Calculated properties

Compound	Symmetry	System	Theory	Remark	Result	experiment
AsOBr	P4/nmm, no. 129	-	r²SCAN+D3(BJ)	-	volume 17 Å³ per atom	-
Cd2Hg3STe4	Cm	-1.6% uniaxial strain along [010]	r²SCAN	-	energy relative to the unstrained cell 1.084 meV/atom; uniaxial stress, positive in tension -0.652 GPa	-
CaHfGeO5	C2/c	-	HSE	-	calculated band gap 5.6 eV	-
GdYMn2Fe2Si4	C222, no. 21	-	HSE	-	calculated band gap 0.0 eV	-
zinc-blende boron phosphide	F-43m, no. 216	uniaxial [110] strain of +2%	GLLB-SC	-	calculated band gap 1.5 eV	unstrained BP (F-43m): band gap 2.2 eV (powder, optical spectroscopy)
CaAg2Ge2	Fmmm	-	r²SCAN+rVV10	-	volume 20 Å³ per atom	CaAg2Ge2 (I4/mmm): volume 20.49 Å³/atom (diffraction)
Al-La-Sn compound AlLaSn	I4/mmm, no. 139	-	SCAN	-	calculated band gap 0.0 eV	-
Rh-Ni-Pt-Al compound Rh4NiPtAl6	I4/mmm, no. 139	-	TPSS	-	density of states within about 0.4 eV of the Fermi level 0.425 states/eV per atom	-
BaAg2SiTe4	I222, no. 23	-	mTASK	-	mean electron mass 0.38 electron masses	-
NaLuO2 (sodium lutetium oxide)	R3m, no. 160	-	vdW-DF2	-	volume 15 Å³ per atom	-
In5GaSb6 (indium gallium antimonide)	P-4m2, no. 115	-	GGA-PBEsol	-	bulk modulus 44 GPa	-
La2NiP2 (lanthanum nickel phosphide)	I4/mmm, no. 139	(100) plane strained biaxially by +1.5%	CHGNet 0.3.0 (machine-learned potential)	-	energy relative to the unstrained cell 4.095 meV/atom; mean in-plane stress, positive in tension 1.692 GPa	-
KAgSnF6	P312	-	HSE	-	calculated band gap 4.5 eV	-
Ca3S2Te	P-3m1	-	GGA-PBEsol	-	mean electron mass 0.38 electron masses	-
Ti-Nb-Ga compound TiNb2Ga	P4/mmm, no. 123	-	r²SCAN-L	-	energy of formation -0.3 eV per atom	-
CdBeSSe	P3m1, no. 156	-	r²SCAN	-	volume 21 Å³ per atom	-
Zr4B2SbS	P-6m2, no. 187	-	SevenNet-0 (machine-learned potential)	without LO-TO splitting	top optical phonon 408 cm⁻¹	-
In4NSb3	R3m, no. 160	-	r²SCAN+SOC	-	density of states within about 0.2 eV of the Fermi level 0.148 states/eV per atom	-
BaPtSnGe2 (barium platinum tin germanide)	I4mm, no. 107	-	MACE-MPA-0 (machine-learned potential)	-	bulk modulus 68 GPa	-
W-Pt-Rh compound WPtRh	I4mm, no. 107	-	r²SCAN	doubtful	electron-phonon coupling constant λ 0.489	-
MgIn2S4	P-42m	-	GGA-PBEsol	-	energy of formation -0.8 eV per atom	-
IrAg3	Pm-3m	-	r²SCAN-L	-	energy of formation 0.4 eV per atom	-
Ta2Nb3WC6 (tantalum niobium tungsten carbide)	P3m1, no. 156	-	SCAN	-	density of states within about 0.4 eV of the Fermi level 0.363 states/eV per atom	-
In4GeSb2S	I-42m, no. 121	-	MS1	-	energy of formation -0.1 eV per atom	-
KLaO2	R-3m	-	GGA-PBEsol	doubtful	hole mass (harmonic mean over directions) 1.469 m_e	-
CdNiOS	P4/nmm, no. 129	-	GGA-PBEsol	-	lowest optical phonon at the zone centre (negative if imaginary) 30.35 cm⁻¹	-
half-Heusler MgPtSb	-	-	TPSS	-	density of states within about 0.4 eV of the Fermi level 0.421 states/eV per atom	-
MgAg2SnTe4 (magnesium silver tin telluride)	I-4, no. 82	-	HSE	-	volume 34 Å³ per atom	-
Fe6MnPdB4 (iron manganese palladium boride)	Amm2, no. 38	-	BEEF-vdW	-	density of states within about 0.4 eV of the Fermi level 0.717 states/eV per atom; spin polarisation near the Fermi level -16.67 %; largest spin moment on one atom 2.321 μB; energy of mixing from Fe3MnB2 and Fe3PdB2 in the Fmm2 structure -4.506 meV/atom	-
Mg6SSe2Te3	Pm, no. 6	(100) plane strained biaxially by +1.2%	r²SCAN	-	volume 29 Å³ per atom	-
β-silver aluminate	-	(001) plane strained biaxially by -2.4%	GGA-PBEsol	without LO-TO splitting	top optical phonon 849 cm⁻¹	unstrained AgAlO2 (3-layer polytype, R-3m): highest zone-centre phonon 711 cm⁻¹ (powder, Raman)
Mg-Sc-Pd-Sn compound MgScPdSn	F-43m, no. 216	-	HSE	-	density of states within about 0.2 eV of the Fermi level 0.365 states/eV per atom; elastic constant C11 93.41 GPa; elastic constant C12 80.85 GPa; elastic constant C44 -24.78 GPa	-